BaSrHf2O6 (Cmmm) by DFT-PBE -> Debye temperature from elastic wave velocities 473.2 K
PtTe2 (P-3m1) by DFT (LDA) -> Debye temperature from elastic wave velocities 217.2 K
Zn₂HfGeO₆ (R3) by DFT-PBE -> Debye temperature from elastic wave velocities 527.7 K
Y₂AgGa intermetallic (P4/mmm) by DFT-PBEsol -> Debye temperature from elastic wave velocities 269.6 K
hafnium(IV) silicate (HfSiO₄) (Cmmm) by DFT (LDA) -> Debye temperature from elastic wave velocities 671.8 K
ordered Sn₀.₅Si₀.₅O₂ (C222₁) by DFT-PBE -> Debye temperature from elastic wave velocities 284.6 K
OsAs2 (Pnnm), on the lattice of FeAs2 by DFT (r2SCAN) -> Debye temperature from elastic wave velocities 494.2 K
zinc silicon nitride (ZnSiN₂) (P3m1) by optB88-vdW -> Debye temperature from elastic wave velocities 662.8 K
NbP4 (P4/mmm) by MACE-MPA-0 (machine-learned potential) -> Debye temperature from elastic wave velocities 503.4 K
SrCaS2 (P4/mmm) by DFT-PBEsol -> Debye temperature from elastic wave velocities 386.2 K
Ga₂AlPAs₂ (Imm2) by GFN1-xTB (tight binding) -> Debye temperature from elastic wave velocities 325.0 K
cadmium tin diarsenide (CdSnAs₂) (R3̄m) by PET-OMat-S (machine-learned potential) -> Debye temperature from elastic wave velocities 203.0 K [measured: CdSnAs2 (chalcopyrite, I-42d): Debye temperature = 234 K (calorimetric, 0 K value, low-temperature specific heat)]
disilver sulfide (Ag₂S) (Cmcm) by PBEsol+U (remark: doubtful: it relaxed to a cell whose proportions differ from the given one's by over 8%) -> Debye temperature from elastic wave velocities 144.1 K [measured: Ag2S (α, monoclinic, P21/c): Debye temperature = 70 K]
indium gallium aluminum antimonide InGa₂AlSb₄ (Pmm2) by PET-OMat-S (machine-learned potential) -> Debye temperature from elastic wave velocities 228.6 K
CaCdSSe (Pmm2) by revPBE -> Debye temperature from elastic wave velocities 163.7 K
ZnSnO3 (R32) by PBE+D3(BJ) -> Debye temperature from elastic wave velocities 419.4 K
magnesium germanium nitride (MgGeN₂) (R3̄m) by DFT-PBEsol -> Debye temperature from elastic wave velocities 820.0 K
hafnium tungsten boride HfWB (P3m1), with the lattice vectors of HfWC by DFT (r2SCAN) -> Debye temperature from elastic wave velocities 290.9 K
Bi₂Pd intermetallic (I4/mmm) by PBE+D3(BJ) -> Debye temperature from elastic wave velocities 158.6 K [measured: Debye temperature = 136 K (calorimetric, low-temperature specific heat)]
Ga₅Al₃P₄As₄ (Cm) by GFN1-xTB (tight binding) -> Debye temperature from elastic wave velocities 335.5 K
InAl₅PAs₅ (Cm) by GFN1-xTB (tight binding) -> Debye temperature from elastic wave velocities 287.8 K
aluminium nitride (AlN) by DFT-PBEsol -> Debye temperature from elastic wave velocities 917.5 K [measured: Debye temperature = 1150 K (wurtzite)]
aluminium (Al) by MEAM (force field) -> Debye temperature from elastic wave velocities 431.8 K [measured: Debye temperature = 394 K (fcc, mean value)]
TaMoN2 (P-6m2) by DFT-PBEsol -> Debye temperature from elastic wave velocities 612.9 K
hcp elemental magnesium (P6₃/mmc) by MEAM (force field) -> Debye temperature from elastic wave velocities 383.4 K [measured: Debye temperature = 400 K (low-temperature value)]
CaTiO2S (P3m1) by DFT-PBE -> Debye temperature from elastic wave velocities 482.2 K
CoCu intermetallic (R3̄m) by MACE-MPA-0 (machine-learned potential) -> Debye temperature from elastic wave velocities 434.8 K
chalcopyrite zinc germanium diphosphide (I4̄2d) by revPBE+D3(BJ) -> Debye temperature from elastic wave velocities 432.8 K [measured: Debye temperature = 428 K (chalcopyrite, calorimetric, 0 K value, low-temperature specific heat)]
scandium aluminum arsenide ScAlAs₂ (P3m1) by DFT (LDA) -> Debye temperature from elastic wave velocities 225.3 K
ordered Sn₀.₁₂₅Si₀.₈₇₅ (Amm2), with the lattice vectors of GeSi₇ by GFN1-xTB (tight binding) -> Debye temperature from elastic wave velocities 424.3 K
scandium indium aluminum sulfide ScInAl₂S₆ (R3) by DFT-PBEsol -> Debye temperature from elastic wave velocities 416.7 K
HfZrCN (P4/mmm) by DFT-PBE -> Debye temperature from elastic wave velocities 620.2 K